Simulation summary

MACE-MPA-0 (machine-learned potential) run on titanium indium aluminum oxide (TiIn2AlO6) (R3, rhombohedral), (0001) plane strained biaxially by +2% finished: volume = 11 Å³/atom
PBEsol run on Mg6Pd8SbAs (P2/m, monoclinic), (001) plane strained biaxially by +0.5% finished: volume = 16 Å³/atom
PET-OMat-S (machine-learned potential) run on Ti3Ag2 (I4/mmm) finished: volume = 17 Å³/atom
PBEsol run on TiNi2Si6 (P-3m1), -2% biaxial strain in the (0001) plane finished: volume = 14 Å³/atom
r2SCAN run on Ir-Co-Ni compound IrCo5Ni (Cmmm, orthorhombic) (remark: doubtful) finished: volume = 11 Å³/atom
r2SCAN run on sodium actinium iron hydride (NaAcFeH6) (P3m1, trigonal) finished: volume = 10 Å³/atom
MACE-MPA-0 (machine-learned potential) run on V-Fe compound V3Fe4 (I4/mmm, tetragonal) finished: volume = 12 Å³/atom
WC run on lithium silver fluoride (Li2AgF3) (P-3m1, trigonal) finished: volume = 10 Å³/atom
r2SCAN run on Ga4BSbAs4 (Imm2, orthorhombic) finished: volume = 22 Å³/atom
PBEsol run on CaGe2O5 (P-1), +3% biaxial strain in the (010) plane finished: volume = 12 Å³/atom [expt.: unstrained CaGe2O5 (P-1): volume 11.35 Å³/atom (diffraction)]
HSE06 run on copper tin molybdenum sulfide (Cu6SnMoS8) (F-43m, cubic), under an applied pressure of 2 GPa finished: volume = 19 Å³/atom
PET-OMat-S (machine-learned potential) run on Pd-In-Sn compound Pd4In3Sn3 (P2/m, monoclinic) finished: volume = 21 Å³/atom
PET-MAD-S 1.6 (machine-learned potential) run on TaNi2B4 (Immm), at 3 GPa finished: volume = 8 Å³/atom
rVV10 run on C11H12FIN4O3 (P1, triclinic), under an applied pressure of 1 GPa finished: volume = 9 Å³/atom [expt.: C11H12FIN4O3 (P1) at ambient pressure: volume 10.30 Å³/atom (293 K, diffraction)]
PBEsol run on Mg-La-Pt-Ag compound Mg4La2PtAg (Amm2, orthorhombic) finished: volume = 24 Å³/atom
r2SCAN run on In3P2Sb (I4/mmm), at 1 GPa finished: volume = 23 Å³/atom
optB88-vdW run on SbB3N4 (Amm2, orthorhombic) finished: volume = 12 Å³/atom
r²SCAN+rVV10 run on fcc Xe (Fm-3m, cubic) finished: volume = 57 Å³/atom
r2SCAN run on magnesium copper mercury phosphide (Mg3Cu2Hg2P4) (P-3m1, trigonal) finished: volume = 18 Å³/atom
SevenNet-0 (machine-learned potential) run on Y2TaN3O (Immm, orthorhombic) finished: volume = 14 Å³/atom
r2SCAN run on gamma-TiAl (P4/mmm, tetragonal) finished: volume = 16 Å³/atom
PBEsol run on tantalum niobium silicide (Ta3NbSi2) (Cmcm, orthorhombic) finished: volume = 16 Å³/atom
PBEsol run on zirconium titanium germanide (Zr2Ti3Ge4) (P21/c, monoclinic), under an applied pressure of 8 GPa finished: volume = 16 Å³/atom
PBEsol run on cesium lithium rhodium fluoride (Cs2LiRhF6) (Fm-3m, cubic) finished: volume = 15 Å³/atom
r2SCAN run on Ag3AsO3 (R3c, rhombohedral), (0001) plane strained biaxially by +1.5% finished: volume = 14 Å³/atom
HSE06 run on lead tin beryllium selenide (PbSnBeSe3) (I4mm, tetragonal) finished: volume = 26 Å³/atom
PET-OMAD-S (machine-learned potential) run on Ti4PbSiN2 (P2/m) finished: volume = 14 Å³/atom
PET-OMat-S (machine-learned potential) run on W-Cr-Os compound WCrOs (Imma, orthorhombic) finished: volume = 14 Å³/atom
HSE06 run on YOs2GeP (I4mm) finished: volume = 17 Å³/atom
HSE06 run on indium gallium nitride (In4GaN5) (I-4, tetragonal) finished: volume = 15 Å³/atom
r2SCAN run on niobium ruthenium oxide (NbRuO4) (Cmmm, orthorhombic) finished: volume = 11 Å³/atom
PBEsol run on cesium titanium iodide (CsTiI3) (P63/mmc, hexagonal) finished: volume = 37 Å³/atom